1. Ba<sub>2</sub>Pd<sub>2</sub>Tl (Immm): r2SCAN+rVV10 magnetic moment 0.1 μB/atom
2. O<sub>8</sub>SnTa<sub>2</sub>Zn (P2): r2SCAN, averaged at 300 K direction-averaged hole mass 4.02 m_e
3. Br<sub>2</sub>ClCsSn (P2<sub>1</sub>/c): HSE06 hybrid DFT calculated E<sub>g</sub> 3.0 eV; vs experiment: Br2ClCsSn (alloy, Pm-3m): band gap = 2.1 eV (diffuse reflectance)
4. NH3OF4 (R3): rev-vdW-DF2 V/N 14 Å³ per atom
5. LaIrP (I41md): DFT (PBEsol) ω<sub>ln</sub> 12.0 meV, clean-limit London penetration depth 87 nm, coherence length ξ of the defect-free superconductor 44 nm, relative width of the superconducting gap distribution on the Fermi surface 38 %, electron–phonon coupling constant times mean square phonon energy 242 meV²
6. N<sub>2</sub>Sr<sub>2</sub>Zn (I4/mmm): r2SCAN meta-GGA V/N 19 Å³ per atom; vs experiment: volume = 19.24 Å³/atom (diffraction)
7. Cd<sub>2</sub>S<sub>4</sub>Si (I-4): r2SCAN meta-GGA separation ΔE between the top valence band and the next lower band at the hole band edge 0.67 eV, minimum same-k energy spacing from the lowest conduction band to the next near the conduction band minimum 0.81 eV, closest approach in energy of the top valence band to the next lower band around the VBM 0.32 eV
8. alpha-germanium monosulfide: r2SCAN+rVV10 frequency of the lowest Γ-point optical mode 44 cm^-1, highest vibrational frequency 338 cm^-1
9. α-Ta2C (P-3m1): r2SCAN, quasi-harmonic to first order r2SCAN-calculated average linear thermal expansivity at T = 300 K 4.4 ppm/°C, linear thermal expansivity α averaged from 300 K to 1000 K using the r2SCAN meta-GGA 5.1 ppm/°C, mode-averaged Grüneisen parameter at 300 K calculated with the r²SCAN functional 1.48; vs experiment: linear thermal expansion coefficient = 7.8 10⁻⁶/K
10. Cd<sub>2</sub>MgMoO<sub>6</sub> (R3): r2SCAN meta-GGA ΔH<sub>f</sub> -2.0 eV/atom
11. LiO<sub>2</sub>Ru (Pnnm): r2SCAN meta-GGA density 6.70 g/cm3, energy above the convex hull of competing phases 93 meV/atom, cohesive energy 4.81 eV/atom, density of states at the Fermi energy 0.37 per eV per atom
12. delafossite AgScO2 (R-3m): r2SCAN meta-GGA V/N 14 Å³ per atom
13. SiSeS (Pna21): r2SCAN+rVV10 elastic shear modulus 21.5 GPa, E 52.1 GPa
14. As<sub>3</sub>AuSr<sub>3</sub>Th (Pm-3m): r2SCAN meta-GGA V/N 30 Å³ per atom
15. KLa<sub>4</sub>NbO<sub>15</sub>Ti<sub>3</sub> (P-3): r2SCAN, of the electrons alone, at long wavelengths index of refraction (n) 2.335, double refraction 0.107
16. Ba<sub>2</sub>MgMoN<sub>4</sub> (P3<sub>1</sub>21), gap: HSE06, wavelength: 589, thickness: 500: PBEsol with independent particles and HSE06's gap, where absorption reaches 1 per μm (remark: 0.30 eV above the gap) E(α = 1 μm⁻¹) 3.65 eV
17. Co<sub>2</sub>Sn<sub>3</sub>Te<sub>3</sub> (R-3): r2SCAN meta-GGA ΔH<sub>f</sub> -0.2 eV/atom
18. MgS<sub>2</sub>Tl<sub>2</sub> (P-3m1): r2SCAN meta-GGA V/N 26 Å³ per atom
19. AlMg<sub>3</sub>Sr<sub>2</sub> (R-3m): r2SCAN, for the best-conducting or the mean polarisation lowest plasmon energy for the most conductive or the average polarisation 10.31 eV
20. strontium sulfate (P2<sub>1</sub>/c): r2SCAN+rVV10 density 3.90 g/cm3, energy above the convex hull of competing phases -328 meV/atom, cohesive energy 5.22 eV/atom; vs experiment: SrSO4 (celestite (barite type), Pnma): density = 3.97 g/cm³
21. potassium lutetium sulfide (R-3m): a calculation of effective masses (r2SCAN on HSE06's structure, without spin-orbit coupling) direction-averaged hole mass 0.82 m_e, electron density-of-states effective mass 1.40 m_e, minimum directional electron effective mass 0.48 m_e, electron effective mass in the heaviest direction 0.74 m_e, energy separation to the next conduction band at the CBM 2.72 eV, hole density-of-states effective mass 1.69 m_e
22. Br<sub>2</sub>C<sub>3</sub>La<sub>4</sub> (C2/m): r2SCAN meta-GGA ΔH<sub>f</sub> -1.0 eV/atom
23. stannous fluoride (P4<sub>2</sub>/mnm): an independent-particle absorption spectrum (r2SCAN, shifted to HSE06's gap) Δn(589 nm) 0.030, 589 nm refractive index 1.96, calculated energy of the absorption threshold above the fundamental gap 0.24 eV
24. Li<sub>2</sub>PdTl (F-43m): r2SCAN meta-GGA calculated E<sub>g</sub> 0.0 eV
25. InPd (P6/mmm): r2SCAN+rVV10 density 9.17 g/cm3, energy above the convex hull of competing phases 45 meV/atom, cohesive energy 4.09 eV/atom, density of states at the Fermi energy 0.38 per eV per atom
26. TaS2 (C2/m): r2SCAN+rVV10 magnetic moment 0.0 μB/atom
27. AgHf<sub>2</sub> (I4/mmm): anisotropic Eliashberg theory in r2SCAN superconducting transition temperature from anisotropic Eliashberg theory with the r2SCAN functional 0.0 K
28. CsCuMgTe<sub>2</sub> (I-4m2): HSE06 hybrid DFT calculated E<sub>g</sub> 2.8 eV
29. H<sub>2</sub>W (P6<sub>3</sub>mc): r2SCAN meta-GGA ΔH<sub>f</sub> 0.3 eV/atom
30. Sn<sub>5</sub>Sr (P6/mmm): linear response in PBEsol electron-phonon coupling constant λ 1.03
31. Ge<sub>2</sub>O<sub>6</sub>Th (R32): DFT (PBEsol) density 7.66 g/cm3
32. CsAgO2 (Cmcm): DFT (PBEsol) density 4.80 g/cm3